We ran revTPSS on fcc Pb and found that its bulk modulus is 47 GPa. Experimentally, it has a bulk modulus of 42 GPa (298 K).
We ran PET-OMat (a learned potential that was trained on PBE), at its own relaxed structure and not DFT's on tetragonal BeSO<sub>4</sub> (space group #82) and found that its energy of formation is -1.84 eV/atom. Experimentally, BeSO4 (I-4) has a formation enthalpy of -2.07 eV/atom (298 K).
We ran AM05 on orthorhombic CrAg<sub>2</sub>O<sub>4</sub> and found that its volume is 13.7 Å³/atom. In experiments on it, the volume is 13.99 Å³/atom (diffraction).
We ran SCAN on MnP-type RhGe and found that its energy of formation is -0.66 eV/atom. As measured, RhGe (Pnma) has a formation enthalpy of -110 kJ/mol (by direct synthesis calorimetry).